First-principles data

## orthorhombic WTiO4 (Imm2, No. 44)
DFT-PBEsol results
lowest ω_opt(Γ) (< 0 if imaginary): 121.3 cm^-1

## monoclinic In3Se2S2 (C2/m, No. 12)
hybrid DFT (HSE06) results
cell volume per atom: 24.0 Å3/atom

## rhombohedral double perovskite Ba2BiTaO6
DFT-PBEsol results
lowest ω_opt(Γ) (< 0 if imaginary): 16.65 cm^-1
average high-frequency dielectric constant: 5.677
n_avg (long-wavelength limit, mean over directions): 2.383
optical anisotropy Δn (n_e − n_o): -0.029

## YMn2In (R3m)
DFT (r2SCAN) results
remark: doubtful: it relaxed to a cell whose proportions differ from the given one's by over 8%; without LO-TO splitting
highest-frequency Γ mode without LO–TO splitting: 226 cm^-1

## SrYNO (P4/mmm), on the lattice of CaYNO
TM results
remark: doubtful: the gap is so narrow that the bands may be crossed or inverted
calculated band gap: 0.12 eV

## tetragonal SrAg5Zn (I-4m2, No. 119)
hybrid DFT (HSE06) results
calculated band gap: 0.00 eV

## orthorhombic Pb2CGe (Fmm2, No. 42)
DFT-PBEsol results
E_form: 0.64 eV per atom

## BeMn3Se4 (Cm)
TASK results
net magnetization: 0.00 μ_B/atom

## rhombohedral In2Al5P3Bi4 (R3m, No. 160)
hybrid DFT (HSE06) results
E_form: -0.15 eV per atom

## Ti3Fe3Ir3InGa2 (Imm2)
DFT (r2SCAN) results
mean In–neighbor distance (8 nearest neighbors): 2.664 Å

## CdPtNiPb (F-43m)
N12-SX results
cell volume per atom: 17.5 Å3/atom

## In3Al2P3As2 (Imm2), +2% biaxial strain in the (001) plane
r2SCANh results
calculated minimum direct energy gap: 1.706 eV

## tetragonal Si3GeSn2 (I-4m2, No. 119)
GLLB-SC results
electron effective mass m*: 0.10 m₀

## trigonal SrCoO6Br (P312, No. 149), +0.5% axial strain in the [0001] direction
DFT (r2SCAN) results
cell volume per atom: 12.5 Å3/atom

## fergusonite lanthanum niobate, +0.8% axial strain in the [001] direction
DFT-PBEsol results
calculated minimum direct energy gap: 3.833 eV
expt.: unstrained LaNbO4 (monoclinic fergusonite, C2/c): band gap 4.35 eV (powder, UV-vis diffuse reflectance)

## Zr3SnO8 (Immm)
DFT (r2SCAN) results
polycrystalline shear modulus in the Voigt-Reuss-Hill approximation: 98.64 GPa
Hill-averaged Young's modulus: 256.3 GPa
max. Γ phonon freq. (computed cell): 773.3 cm^-1
mixing energy relative to SnO2 and ZrO2 in the P42/mnm structure: 18.98 meV atom⁻¹
Poisson's ratio (Hill): 0.299
polycrystalline longitudinal elastic wave velocity v_l: 7.799 km s⁻¹